DFT results

## triclinic Zn2FeV3O11 in P-1
r2SCAN+U results
shear modulus: 40 GPa
Young's modulus: 109 GPa

## triclinic lithium iridate in P-1
r²SCAN results
shear modulus: 70 GPa

## rhombohedral Hg4CdTeSe4 in R3m
r2SCAN+rVV10 results
shear modulus: 12 GPa
Young's modulus: 34 GPa

## perovskite europium titanium oxide in Pm-3m
r²SCAN results
shear modulus: 114 GPa
Young's modulus: 287 GPa
measured: Young's modulus 280 GPa (from the resonant ultrasound elastic moduli of Li et al.)

## Pr3Ni4Ga2 in C2/m
r²SCAN results
shear modulus: 26 GPa
Young's modulus: 73 GPa

## cubic Ca3ScGaSi3O12 in Ia-3
r2SCAN+U results
shear modulus: 87 GPa
Young's modulus: 219 GPa

## Fe6GaAl in Cmmm
r²SCAN results
shear modulus: 55 GPa
Young's modulus: 149 GPa

## orthorhombic Tm2InTe in Cmcm
r2SCAN+rVV10 results
shear modulus: 39 GPa
Young's modulus: 98 GPa

## tetragonal HfNi2Si2 in I4/mmm
r²SCAN results
shear modulus: 86 GPa
Young's modulus: 224 GPa

## La2Mg5Ag3 in Cmc21
r2SCAN+rVV10 results
shear modulus: 15 GPa
Young's modulus: 41 GPa

## cubic NiGaSi in F-43m
r²SCAN results
shear modulus: 52 GPa
Young's modulus: 139 GPa

## Sr7W4O19 in C2/m
r²SCAN results
shear modulus: 52 GPa
Young's modulus: 135 GPa

## tetragonal Hf3Ir in I-42m
r²SCAN results
shear modulus: 33 GPa
Young's modulus: 92 GPa

## Ti8Nb2CrSb5 in I422
r²SCAN results
shear modulus: 63 GPa
Young's modulus: 162 GPa

## tetragonal ordered Mg0.25Zn0.75Te in I-42m
r²SCAN results
shear modulus: 21 GPa
Young's modulus: 55 GPa

## monoclinic FeNiAs4 in P21/c
r²SCAN results
shear modulus: 83 GPa
Young's modulus: 202 GPa

## monoclinic Ti5VC6 in C2/m
r²SCAN results
shear modulus: 203 GPa
Young's modulus: 488 GPa

## trigonal Y3Mg2Cd in P-3m1
r²SCAN results
shear modulus: 28 GPa
Young's modulus: 70 GPa

## hexagonal Ba3InRu2O9 in P63/mmc
r²SCAN results
shear modulus: 60 GPa
Young's modulus: 156 GPa

## monoclinic Y5Zn2 in C2/c
r²SCAN results
shear modulus: 15 GPa
Young's modulus: 40 GPa

## cubic magnesium bismuthide in Ia-3
r²SCAN results
shear modulus: 18 GPa
Young's modulus: 47 GPa
measured: Mg3Bi2 (P-3m1): shear modulus 13.4 GPa (resonant ultrasound spectroscopy), Young's modulus 36 GPa (by resonant ultrasound spectroscopy)

## orthorhombic Sr2PtAs2 in Cmc21
r²SCAN results
shear modulus: 27 GPa
Young's modulus: 71 GPa

## tetragonal Zn2SiTe4 in I-42m
r2SCAN+rVV10 results
shear modulus: 20 GPa
Young's modulus: 52 GPa

## orthorhombic ScHf2Sn in Cmcm
r2SCAN+rVV10 results
shear modulus: 53 GPa
Young's modulus: 133 GPa